{"formula": "β-NaS", "sg": "P63/mmc", "case": "at 6 GPa", "xc": "r2SCAN meta-GGA", "remark": "doubtful", "direction-averaged hole mass m_h (harmonic mean) [m_e]": 0.920}
{"formula": "ordered W0.375Mo0.625N", "sg": "P-6m2, no. 187", "case": "P = 10 GPa", "xc": "DFT (PBEsol)", "mean atomic volume [Å³ per atom]": 10}
{"formula": "Zn2GeSnO6", "sg": "R3", "xc": "DFT (PBEsol)", "average electron effective mass [m_e]": 0.20}
{"formula": "perovskite lanthanum indate", "case": "uniaxially strained by +1.5% along [010]", "xc": "DFT (PBE)", "average electron effective mass [m_e]": 0.48}
{"formula": "ordered YSc0.5Ga0.5N2", "sg": "P2/m, no. 10", "xc": "DFT (PBEsol)", "direction-averaged hole mass m_h (harmonic mean) [m_e]": 0.327, "arithmetic mean of the Voigt and Reuss shear moduli [GPa]": 99.66, "VRH-averaged elastic modulus E [GPa]": 252.0, "ν_VRH": 0.264, "longitudinal wave velocity of the polycrystalline aggregate [km/s]": 7.300}
{"formula": "ferroelectric sodium nitrite", "experiment": "volume = 13.92 Å³/atom (diffraction)", "xc": "PBE+D4", "mean atomic volume [Å³ per atom]": 14}
{"formula": "monoclinic lithium carbonate", "case": "(001) in-plane biaxial strain of +2.4%", "experiment": "unstrained Li2CO3 (C2/c): optical gap = 7.5 eV (roughly, between 7.1 and 7.6 eV by the onset's assumed shape, at 295 K, by reflection electron energy loss spectroscopy)", "xc": "HSE06@PBE", "computed smallest valence-to-conduction band gap at the same k-point [eV]": 7.219}
{"formula": "ordered Ba0.5Sr0.5ZrO3", "sg": "Amm2, no. 38", "case": "(100) in-plane biaxial strain of +3%", "xc": "DFT-LDA", "computed energy band gap [eV]": 3.3}
{"formula": "TiZr2O6", "sg": "I4/mmm", "xc": "DFT (PBEsol)", "formation energy from the elements [eV atom⁻¹]": -3.3}
{"formula": "Li5Mn7O12", "sg": "C2, no. 5", "xc": "PBE+U", "cell length a [angstrom]": 5.308, "b-axis length [angstrom]": 9.056, "c-axis lattice parameter [angstrom]": 9.970, "conventional unit-cell parameter β [deg]": 99.70}
{"formula": "InGaAl2Sb4", "sg": "Pmm2", "xc": "r²SCAN+D4", "direction-averaged hole mass m_h (harmonic mean) [m_e]": 0.133}
{"formula": "ordered Fe3Sn0.5Si1.5Pb", "sg": "P3m1, no. 156", "xc": "PET-OMat-S (machine-learned potential)", "mean atomic volume [Å³ per atom]": 16}